Calculated properties

## trigonal Mg3Pd3GeSb2 (space group P3m1, trigonal)
r²SCAN results
volume per atom: 20.0 A^3/atom

## monoclinic LuO(OH) (space group P21/m, monoclinic)
r²SCAN results
volume per atom: 10.3 A^3/atom

## hexagonal Pt4CuBi4 (space group P-6m2, hexagonal)
r²SCAN+rVV10 results
volume per atom: 21.2 A^3/atom

## BN (space group F-43m)
HSE06 results
volume per atom: 5.8 A^3/atom
measured: volume 5.91 Å³/atom (diffraction)

## Sb2PoTe2 (space group P-3m1)
rev-vdW-DF2 results
volume per atom: 34.3 A^3/atom

## hexagonal WReTe2 (space group P-6, hexagonal)
r²SCAN+rVV10 results
volume per atom: 27.0 A^3/atom

## tetragonal Rb3AuPb4 (space group P-4m2, tetragonal)
r²SCAN+rVV10 results
volume per atom: 41.2 A^3/atom

## delafossite CuScO2 (space group R-3m)
r²SCAN results
volume per atom: 12.8 A^3/atom
measured: volume 12.75 Å³/atom (diffraction)

## orthorhombic PrScO3 (space group Pnma, orthorhombic)
r²SCAN results
volume per atom: 13.2 A^3/atom
measured: volume 13.01 Å³/atom (298 K, diffraction)

## tetragonal Cs2TaO3F (space group I4mm, tetragonal)
r²SCAN+rVV10 results
volume per atom: 18.0 A^3/atom

## tetragonal Y7Ir6Cl2 (space group I4/mmm, tetragonal)
r²SCAN+rVV10 results
volume per atom: 20.4 A^3/atom

## hexagonal BaSn5 (space group P6/mmm, hexagonal)
r²SCAN results
volume per atom: 30.4 A^3/atom

## monoclinic Cs2PbSe2 (space group Pm, monoclinic)
PBE results
volume per atom: 45.8 A^3/atom

## HgIn3 (space group Pm-3m)
r²SCAN results
volume per atom: 25.6 A^3/atom

## tetragonal LaY (space group I41/amd, tetragonal)
PBEsol results
volume per atom: 32.8 A^3/atom

## orthorhombic ZnBe4SeS4 (space group Imm2, orthorhombic)
HSE06 results
volume per atom: 15.8 A^3/atom